Computed values

vdW-DF-cx gives Ba2V4Te3O18 (space group C2/c) a lattice parameter a of 19.846 angstrom, a b lattice parameter of 5.535 angstrom, a unit cell dimension c of 14.716 angstrom and an angle between the a and c axes of 98.86 degrees. MS2 predicts that vacancy-ordered double perovskite Rb2TeBr6 (space group Fm-3m) has a lattice parameter a of 10.872 angstrom. Experimentally, Rb2TeBr6 (Fm-3m) has a = 10.713 Å (X-ray diffraction). MS2 gives chalcopyrite CdGeAs2 (space group I-42d) a lattice parameter a of 5.937 angstrom and a unit cell dimension c of 11.236 angstrom. Measurements on CdGeAs2 (I-42d) find a = 5.942 Å (chalcopyrite, X-ray diffraction). BLYP gives K2Sn2S5 (space group C2/c) a lattice parameter a of 11.586 angstrom, a b lattice parameter of 8.230 angstrom, a unit cell dimension c of 11.902 angstrom and an angle between the a and c axes of 107.94 degrees.